DFT results

Nb1 S1 Se1 [P-3m1, #164] by PBE+D3(BJ) → V/N 20.0 Å³ per atom
Fe5 Ni3 Ti2 Zr2 [P6_3/mmc, #194] by DFT-PBE → V/N 13.5 Å³ per atom
C1 Ge1 Hf1 Sn1 [P3m1, #156] by rev-vdW-DF2 → V/N 20.0 Å³ per atom
Ag4PdCuSn2 [Pm] by DFT-PBEsol → V/N 17.0 Å³ per atom
Bi1 F1 O1 [Fddd, #70] by SevenNet-l3i5+D3(BJ) (machine-learned potential) → V/N 15.5 Å³ per atom; vs experiment: Bi1 F1 O1 (P4/nmm): volume = 14.66 Å³/atom (diffraction)
RbC8 [Fddd], -2.25% uniaxial strain along [010] by PET-OMAD-S (machine-learned potential) → V/N 12.9 Å³ per atom
Bi1 P1 Pb2 S6 [C2/m, #12] by DFT-PBE → V/N 23.7 Å³ per atom
Mo1 S12 W3 [P4mm, #99] by DFT-PBEsol → V/N 28.9 Å³ per atom
Zn2SnGeO6 [R3] by DFT-PBE → V/N 11.1 Å³ per atom
S1 Zr1 [P4/nmm, #129] by optB88-vdW → V/N 18.1 Å³ per atom; vs experiment: volume = 19.88 Å³/atom (diffraction)
C1 Ge1 Si2 [P-4m2, #115], [100] axis strained uniaxially by -1% by DFT-PBE → V/N 15.3 Å³ per atom
AlB5P6 [Amm2] by GFN1-xTB (tight binding) → V/N 17.6 Å³ per atom
Al1 As1 In4 P4 [Imm2, #44] by MACE-MPA-0 (machine-learned potential) → V/N 25.9 Å³ per atom
Mo4S3Se5 [Pm], -0.5% uniaxial strain along [100] by PBE+D3(BJ) → V/N 18.8 Å³ per atom
O6 Sn1 Sr2 Ti1 [P4/mmm, #123] by rigid-ion Morse (force field) → V/N 12.8 Å³ per atom
PbGeO3 [Cm], -1% uniaxial strain along [100] by DFT-PBE → V/N 16.4 Å³ per atom; vs experiment: unstrained PbGeO3 (R-3): volume = 17.08 Å³/atom (293 K, diffraction)
Al1 B1 N2 [P-3m1, #164], P = 2 GPa by PBE+D3(BJ) → V/N 11.5 Å³ per atom
C5 Si3 Ti2 [P3m1, #156] by PET-OMat-S (machine-learned potential) → V/N 11.6 Å³ per atom
rock-salt HfN [Fm-3m, #225] by DFT-PBE → V/N 11.7 Å³ per atom; vs experiment: volume = 11.53 Å³/atom (diffraction)
Ba3Sn2 [P43212], +1% uniaxial strain along [001] by DFT (r2SCAN) → V/N 40.3 Å³ per atom
Cd1 O2 Sn1 [P4mm, #99], P = 4 GPa by PBE+D3(BJ) → V/N 15.3 Å³ per atom
Ga3 N1 P2 [P3m1, #156] by DFT (r2SCAN) → V/N 17.2 Å³ per atom
Se3 Sn2 Ta1 Te3 [P3m1, #156] by PBE+D3(BJ) → V/N 26.1 Å³ per atom
wurtzite ZnSe by PET-OMAD-S (machine-learned potential) → V/N 22.4 Å³ per atom; vs experiment: volume = 22.39 Å³/atom (diffraction)
As2 Se3 [C2/m, #12] by r²SCAN+rVV10 → V/N 24.1 Å³ per atom; vs experiment: volume = 23.13 Å³/atom (diffraction)
VOF3 [P21/c], -1.5% biaxial strain in the (010) plane by PET-OMat-S+D3(BJ) (machine-learned potential) → V/N 13.6 Å³ per atom; vs experiment: unstrained VOF3 (P21/c): volume = 13.02 Å³/atom (183 K, diffraction)
TaVW2 [P2/m] by PET-OMat-S (machine-learned potential) → V/N 16.0 Å³ per atom
La1 Se4 Ta1 [Cmc2_1, #36], P = 1.5 GPa by DFT-PBE → V/N 25.8 Å³ per atom
B4P2AsSb [Pmm2], +2% uniaxial strain along [001] by MACE-MPA-0 (machine-learned potential) → V/N 13.8 Å³ per atom
Co1 Hf1 Ni2 Si4 [Pm, #6], [100] axis strained uniaxially by +0.8% by SevenNet-l3i5 (machine-learned potential) → V/N 13.8 Å³ per atom
zinc-blende InP, +1% (001) biaxial strain by DFT (LDA) → V/N 25.3 Å³ per atom; vs experiment: unstrained InP (F-43m): volume = 25.03 Å³/atom (diffraction)
Co1 Cu1 [Pm-3m, #221] by PET-OMat-S (machine-learned potential) → V/N 11.3 Å³ per atom